Calculated properties

Compound	Space group	System	Theory	Remark	Result	observed
Ir1 O7 Sr3 Zr1	I4mm, tetragonal	-	HSE06	-	maximum local spin moment 0.494 μB	-
Mn5 O8 Zn1	F-43m, cubic	-	PBE+U	-	maximum local spin moment 4.530 μB	-
Co1 Mn1 Na14 O9	P3, trigonal	-	PBE+U	-	maximum local spin moment 4.510 μB	-
Ca1 Cs1 F7 V1	Cmcm, orthorhombic	-	r²SCAN	-	maximum local spin moment 1.000 μB	-
Ca1 Mn2 O6 Pb1	Amm2, orthorhombic	-	r²SCAN	-	maximum local spin moment 2.860 μB	-
pyrophanite (manganese metatitanate)	-	-	LAK	-	maximum local spin moment 4.475 μB	ordered moment = 4.55 μB (powder, for Mn, 4.2 K, neutron diffraction)
Al3 Cr1 O8 Sr2	P2₁, monoclinic	-	PBE+U	-	maximum local spin moment 2.850 μB	-
LiV2Bi3O8	Cm	-	PBE+U	-	maximum local spin moment 2.650 μB	-
Au2 Co1 In1 P7	P2₁/m, monoclinic	-	PBE	-	maximum local spin moment 0.900 μB	-
Br4 Co1 Ni1	-	nanosheet	HSE06	-	maximum local spin moment 2.626 μB	-
CaMn2B2O6	I4/mcm	-	r²SCAN	-	maximum local spin moment 4.500 μB	-
La4 Mg1 Ni1	F-43m, cubic	-	PBE	-	maximum local spin moment 0.000 μB	-
Co2TeS2O8	C2/c	-	r²SCAN	-	maximum local spin moment 2.690 μB	-
Al5 La3 Mn1 O14	P321, trigonal	-	r²SCAN	-	maximum local spin moment 2.900 μB	-
Cu1 P2 Se6 V1	C2, monoclinic	-	HSEsol	-	maximum local spin moment 1.915 μB	-
Cl2 Co1 H4 O2	C2/m, monoclinic	-	HSE03	-	maximum local spin moment 2.704 μB	ordered moment = 3.3 μB (for Co)
Ca1 Co1 F7 Li2	Ima2, orthorhombic	-	PBE+U	-	maximum local spin moment 3.270 μB	-
Au7 Gd2 Mg9 Sr2	P-4m2, tetragonal	-	PBE+U	-	maximum local spin moment 7.020 μB	-
LiNbO3-type iron titanium trioxide	-	-	PBEsol	doubtful	maximum local spin moment 3.315 μB	FeTiO3 (R-3): ordered moment = 4 μB (for Fe, approximate, neutron diffraction)
Ba1 Fe2 O6 Ti1	R-3c, rhombohedral	-	PBE+U	-	maximum local spin moment 4.250 μB	-
Ba2TiMnO6	P4/mmm	-	PBE	not the ground state	maximum local spin moment 2.707 μB	-
C1 Hf1 N1 V1	P4/mmm, tetragonal	at the lattice parameters of TiHfCN	r²SCAN	doubtful	maximum local spin moment 1.597 μB	-
Co2 Ge1 Pd1 Si2	P4mm, tetragonal	at 4 GPa	PBEsol	-	maximum local spin moment 0.595 μB	-
GdPtGe2	Immm	-	PBE+U	-	maximum local spin moment 6.920 μB	-
Ba2LaRuO6	P-1	-1% uniaxial strain along [100]	PBEsol	-	maximum local spin moment 1.946 μB; strain-induced change in total energy 0.506 meV/atom; uniaxial stress (tension positive) -1.005 GPa	unstrained Ba2LaRuO6 (P-1): ordered moment = 1.96 μB (powder, for Ru, neutron diffraction)
Ca1 Hf1 O6 Ru1 Sr1	F-43m, cubic	-	PBE	doubtful	maximum local spin moment 1.403 μB	-
O3 Ti1 V1	R-3, rhombohedral	+1% (11-20) biaxial strain	WC	-	maximum local spin moment 1.832 μB	-
Bi1 F2 Mn1 O2	C2/c, monoclinic	-	PBE+U	-	maximum local spin moment 3.880 μB	-
Al1 Mo4 S8	F-43m, cubic	+0.75% (001) biaxial strain	PBE	-	maximum local spin moment 0.000 μB	-
La3FeAl2O9	P4/mmm	-	PW91	doubtful	maximum local spin moment 2.155 μB	-
olivine LiFeAsO4	Pnma	-	LDA	not the ground state	maximum local spin moment 3.549 μB	-
Cs1 F3 Mn1 O1	Pbam, orthorhombic	-	r²SCAN	-	maximum local spin moment 3.550 μB	-